At the hybrid DFT (HSE06) level, tetragonal YOF (P4/n, #85) shows a theoretical Eg^dir of 6.80 eV. When YOF (R-3m) is measured, the band gap is 7.2 eV (powder).

According to r²SCAN+rVV10, monoclinic As2TeO8 (P2_1/c, #14) has a density ρ of 5.64 g cm⁻³, an energy relative to competing phases of 36 meV/atom and a cohesive energy of the solid of 3.99 eV per atom.

According to DFT (r2SCAN), cubic Pb7GeTe8 (Fm-3m, #225) has an optical dielectric constant of 26.34.

According to Boltzmann equation in r²SCAN, 2H-AgAlO2 has a wave-like tunneling fraction of the lattice thermal conductivity at 300 K from the Boltzmann transport equation with r2SCAN of 0.50 %, a κph anisotropy ratio (max/min, 300 K, r2SCAN-BTE) of 1.13, a minimum principal component of κph(300 K) from the BTE at the r²SCAN level of 39.37 W/m·K, a mean phonon Γ/ω at 300 K (r2SCAN BTE) of 0.85 %, an isotropic average of the lattice thermal conductivity tensor at 300 K (Boltzmann transport, r2SCAN meta-GGA) of 42.88 W/m·K and an isotropically averaged lattice contribution to the thermal conductivity for a crystallite size of 20 nm at 300 K (DFT, r2SCAN) of 14.3 W/m·K.

At the DFT (r2SCAN) level, orthorhombic AuRhS2 (Pmmm, #47) shows a shear modulus μ of 23 GPa and an E of 65 GPa.

According to DFT (r2SCAN), Mg3Al2B8O (R-3m) has a density ρ of 3.03 g cm⁻³, an energy relative to competing phases of 26 meV/atom, a cohesive energy of the solid of 5.17 eV per atom and a DOS at the Fermi level of 0.05 per eV per atom.

According to AMSET without the carriers' screening of phonons (r²SCAN's bands fitted to HSE06's, with spin-orbit coupling), loellingite FeAs2 has an AMSET-calculated electron mobility μe at 300 K of 88 cm²/Vs, a maximum n-type power factor at 300 K (AMSET) of 23.1 μW/(cm K²), an AMSET thermopower at n = 10¹⁹ cm⁻³ and T = 300 K of -351 μV/K, a maximum figure of merit zT under electron doping at 300 K using an assumed lattice thermal conductivity of 0.51, an AMSET electron mobility along the second-best axis at 300 K of 85 cm²/Vs and an electron POP scattering rate at 300 K (undoped crystal) of 17.3 per ps.

At the DFT (r2SCAN) level, hexagonal LiMnRu8 (P-6m2, #187) shows a magnetization M of 0.00 μB per atom.

At the DFT (r2SCAN) level, trigonal AgIn2AlTe4 (P3m1, #156) shows a theoretical energy band gap of 0.00 eV.

At the hybrid DFT (HSE06) level, hexagonal MgZnSn3O8 (P6_3mc, #186) shows a magnetization M of 0.00 μB per atom.

According to r²SCAN+rVV10, hexagonal Li2C2 (P6_3/mmc, #194) has a formation energy from the elements of 0.03 eV per atom. Measurements on Li2C2 (Immm) find a formation enthalpy of -59.4 kJ/mol (give or take 0.022, at 298 K, from the heat of hydrolysis).

At the DFT (r2SCAN) level, tetragonal Pb3O4 (P4_2/mbc, #135) shows a mean atomic volume of 18.8 Å³/atom. Experiment gives Pb3O4 (P42/mbc) a volume of 18.20 Å³/atom (293 K, diffraction).